trigonal NbSi2C3 (P3m1) (biaxially strained by -1.2% in the (11-20) plane) was studied in DFT-PBE, where its volume equals 11.5 Å³ per atom. Within DFT-PBE, B2 TiCo (remark: doubtful) is found to have a volume of 13.2 Å³ per atom. Within DFT-r2SCAN, rhombohedral LaScB2O6 (R-3) (-0.75% uniaxial strain parallel to [11-20]) is found to have a volume of 11.8 Å³ per atom. 6H-SiC (biaxially strained by +2% in the (0001) plane) was studied in GFN1-xTB (tight binding), where its volume equals 11.7 Å³ per atom. Experimentally, unstrained SiC (6-layer polytype, P63mc) has a volume of 10.36 Å³/atom (diffraction). CuAsBr4 (C2/m) (at 1.5 GPa) was studied in PBE+D3(BJ), where its volume equals 24.3 Å³ per atom. cubic SrZrO3 (Pm-3m) was studied in DFT-PBEsol, where its volume equals 14.0 Å³ per atom. In the lab, SrZrO3 (Pnma) shows a volume of 13.79 Å³/atom (diffraction). Within GFN1-xTB (tight binding), monoclinic HfPbSi4N8 (Pm) is found to have a volume of 12.9 Å³ per atom. Within DFT-PBE, monoclinic NiAuIn2 (P2/m) (biaxially strained by +0.75% in the (100) plane) is found to have a volume of 20.6 Å³ per atom. Within DFT (LDA), trigonal Al6N3P2As (P3m1) is found to have a volume of 14.9 Å³ per atom. Within DFT-PBEsol, HfNb2Si3 (Cmmm) is found to have a volume of 15.9 Å³ per atom. Within SevenNet-0 (machine-learned potential), monoclinic ZrW2MoN4 (P2/m) (+0.8% uniaxial strain parallel to [100]) is found to have a volume of 10.6 Å³ per atom. tetragonal NiW (P4/mmm) was studied in AM05, where its volume equals 12.9 Å³ per atom. Within PET-OMat-S (machine-learned potential), Pb4SnS3Se2 (I4mm) (+1% uniaxial strain along [100]) is found to have a volume of 28.0 Å³ per atom. trigonal ordered Mg0.375Zn0.625O (P3m1) (biaxially strained by +1% in the (11-20) plane) was studied in MACE-MPA-0+D3(BJ) (machine-learned potential), where its volume equals 12.1 Å³ per atom. Within DFT-PBEsol, hexagonal LaIr3B2 (P6/mmm) is found to have a volume of 13.7 Å³ per atom. In the lab, it shows a volume of 13.82 Å³/atom (diffraction). Within DFT-PBEsol, cubic BAs (F-43m) is found to have a volume of 13.7 Å³ per atom. Experimentally, BAs (F-43m) has a volume of 13.63 Å³/atom (diffraction). orthorhombic Ba2Sn (Pnma) was studied in RPBE, where its volume equals 46.2 Å³ per atom. Within DFT (LDA), AsSbSTe2 (R3m) is found to have a volume of 26.4 Å³ per atom. Within rev-vdW-DF2, Mo3WS8 (Imm2) is found to have a volume of 17.9 Å³ per atom. Within DFT-PBE, BaNCSCl (P21/m) (-1.5% uniaxial strain along [010]) is found to have a volume of 24.2 Å³ per atom. Measurements on unstrained BaNCSCl (P21/m) find a volume of 23.32 Å³/atom (diffraction). BaTbCr2O6 (P-1) was studied in PBE+U, where its volume equals 12.0 Å³ per atom. Within MACE-MPA-0 (machine-learned potential), monoclinic Si3GeSn2 (Cm) (-1.5% uniaxial strain parallel to [001]) is found to have a volume of 25.2 Å³ per atom. Within PET-MAD-S 1.6+D3(BJ) (machine-learned potential), hexagonal ordered Mo0.5W0.5S2 (P-6m2) (biaxially strained by -1% in the (0001) plane) is found to have a volume of 17.6 Å³ per atom. Within DFT-PBE, cubic Ge7C (P-43m) is found to have a volume of 20.6 Å³ per atom.